First-principles data

Formula; Space group; lab value; Method; Result
CuAlSn2O6; R3; -; MACE-MPA-0 (machine-learned potential); "G_Hill 64.77 GPa; polycrystalline Young's modulus (Hill) 171.9 GPa; second-order elastic constant C11 294.9 GPa; second-order elastic constant C12 151.8 GPa; second-order elastic constant C13 99.05 GPa; second-order elastic constant C33 228.6 GPa"
Ni4GeSi3; R3; -; MACE-MPA-0 (machine-learned potential); "G_Hill 55.21 GPa; polycrystalline Young's modulus (Hill) 149.8 GPa; second-order elastic constant C11 264.8 GPa; second-order elastic constant C12 131.6 GPa; second-order elastic constant C13 137.2 GPa; second-order elastic constant C33 230.0 GPa"
Bi2TaSbO8; Cm; -; SevenNet-0 (machine-learned potential); "G_Hill 47.97 GPa; polycrystalline Young's modulus (Hill) 120.0 GPa; ν (Hill average) 0.251; polycrystalline longitudinal sound velocity 4.172 km s⁻¹; transverse wave speed c_T in a polycrystalline solid 2.405 km s⁻¹; Debye temperature from elastic constants 328.6 K"
IrNi2Cu; I4/mmm; -; MACE-MPA-0 (machine-learned potential); "G_Hill 93.52 GPa; polycrystalline Young's modulus (Hill) 245.7 GPa; highest phonon frequency at q = 0 for the cell used in the calculation 237.5 cm⁻¹; ΔE vs. Pmmm order -18.07 meV atom⁻¹; ν (Hill average) 0.313; polycrystalline longitudinal sound velocity 5.201 km s⁻¹"
In4Ga2P3As3; Cm; -; PET-OMat-S+D3(BJ) (machine-learned potential); "G_Hill 31.62 GPa; polycrystalline Young's modulus (Hill) 81.16 GPa; ν (Hill average) 0.283; Vickers hardness (empirical model) 4.775 GPa; polycrystalline longitudinal sound velocity 4.549 km s⁻¹; transverse wave speed c_T in a polycrystalline solid 2.502 km s⁻¹"
Sn; P63/mmc; "Sn (I41/amd): shear modulus = 20 GPa; Sn (β, I41/amd): Young's modulus = 50 GPa"; GFN1-xTB (tight binding); "G_Hill 19.21 GPa; polycrystalline Young's modulus (Hill) 51.92 GPa; second-order elastic constant C11 84.64 GPa; second-order elastic constant C12 46.16 GPa; second-order elastic constant C13 43.18 GPa; second-order elastic constant C33 90.05 GPa"
Cu2InGaO4; P-3m1; -; MACE-MPA-0 (machine-learned potential); "G_Hill 43.82 GPa; polycrystalline Young's modulus (Hill) 118.1 GPa; second-order elastic constant C11 176.9 GPa; second-order elastic constant C12 83.61 GPa; second-order elastic constant C13 87.23 GPa; second-order elastic constant C33 336.8 GPa"
face-centered cubic Ag; -; shear modulus = 29 GPa (fcc), Young's modulus = 75.8 GPa (fcc), C11 = 123 GPa, C12 = 90 GPa (fcc, single crystal), C44 = 46.5 GPa (single crystal, 300 K); GFN1-xTB (tight binding); "G_Hill 23.27 GPa; polycrystalline Young's modulus (Hill) 65.29 GPa; second-order elastic constant C11 131.7 GPa; second-order elastic constant C12 102.5 GPa; second-order elastic constant C44 31.78 GPa"